LuTaO4 (P-4m2), at 6 GPa; PBEsol (remark: doubtful); c: 5.154 Å
Sn3GeSi2 (P3m1), (10-10) plane strained biaxially by -0.5%; PBE; c: 10.53 Å; ρ_calc: 4.741 g/cc; average nearest-neighbor distance: 2.563 Å; distance from tin to the closest atom in its first coordination shell: 2.622 Å; distance from tin to the furthest atom in its first coordination sphere: 2.856 Å; relative change in the (10-10) interplanar spacing: 0.325 %
Ga2AlAs3 (P3m1), (10-10) plane strained biaxially by -0.8%; PBE; c: 9.888 Å; ρ_calc: 4.591 g/cc; average nearest-neighbor distance: 2.477 Å; distance from gallium to the closest atom in its first coordination shell: 2.480 Å; distance from gallium to the furthest atom in its first coordination sphere: 2.494 Å; relative change in the (10-10) interplanar spacing: 0.484 %
Sr2CuO2Br2 (I4/mmm), (100) plane strained biaxially by +2.4%; PBE+D3(BJ); c: 17.45 Å; ρ_calc: 5.075 g/cc; average nearest-neighbor distance: 2.480 Å; distance from strontium to the closest atom in its first coordination shell: 2.594 Å; distance from strontium to the furthest atom in its first coordination sphere: 2.652 Å; relative change in the (100) interplanar spacing: -1.360 %; vs lab value: unstrained Sr2CuO2Br2 (I4/mmm): a = 3.991, c = 17.136 Å (diffraction)
AgPb3 (I4/mmm), (100) plane strained biaxially by +0.75%; PBEsol; c: 9.603 Å; ρ_calc: 11.37 g/cc; average nearest-neighbor distance: 3.325 Å; distance from silver to the closest atom in its first coordination shell: 3.323 Å; distance from silver to the furthest atom in its first coordination sphere: 3.403 Å; relative change in the (100) interplanar spacing: -1.348 %
delafossite AgInO2, (10-10) plane strained biaxially by -2.4%; PBEsol; c: 18.36 Å; ρ_calc: 7.407 g/cc; average nearest-neighbor distance: 2.055 Å; distance from indium to the closest atom in its first coordination shell: 2.150 Å; distance from indium to the furthest atom in its first coordination sphere: 2.185 Å; relative change in the (10-10) interplanar spacing: 2.405 %; vs lab value: unstrained AgInO2 (3-layer polytype, R-3m): a = 3.277, c = 18.887 Å (powder XRD)
Ga8N5P3 (P3m1); rev-vdW-DF2 (remark: doubtful); c: 29.85 Å
MnCo7 (P4/mmm), +2% biaxial strain in the (110) plane; PBE; c: 2.846 Å; ρ_calc: 8.375 g/cc; average nearest-neighbor distance: 2.438 Å; distance from cobalt to the closest atom in its first coordination shell: 2.427 Å; distance from cobalt to the furthest atom in its first coordination sphere: 2.509 Å; relative change in the (110) interplanar spacing: -1.377 %
rutile TiO2 (P42/mnm), +2.4% biaxial strain in the (100) plane; PBEsol; c: 3.013 Å; ρ_calc: 4.198 g/cc; average nearest-neighbor distance: 1.966 Å; distance from oxygen to the closest atom in its first coordination shell: 1.966 Å; distance from oxygen to the furthest atom in its first coordination sphere: 1.979 Å; relative change in the (100) interplanar spacing: -2.988 %; vs lab value: unstrained TiO2 (rutile, P42/mnm): a = 4.594, c = 2.962 Å, density = 4.17 g/cm³ (given as specific gravity)
Cu3Ni (I4/mmm), uniaxially strained by -2% along [100]; r2SCAN; c: 7.068 Å; ρ_calc: 9.300 g/cc; average nearest-neighbor distance: 2.488 Å; distance from copper to the closest atom in its first coordination shell: 2.488 Å; distance from copper to the furthest atom in its first coordination sphere: 2.521 Å; average transverse strain: 0.852 %
PdZnAl4 (I422), (100) plane strained biaxially by +1.2%; PBE; c: 5.081 Å; ρ_calc: 4.717 g/cc; average nearest-neighbor distance: 2.628 Å; distance from palladium to the closest atom in its first coordination shell: 2.541 Å; distance from palladium to the furthest atom in its first coordination sphere: 2.682 Å; relative change in the (100) interplanar spacing: -1.541 %
PrNi2Si2 (I4/mmm); PBE; c: 9.517 Å; ρ_calc: 6.670 g/cc; average nearest-neighbor distance: 2.490 Å; vs lab value: a = 4.043, c = 9.619 Å (diffraction)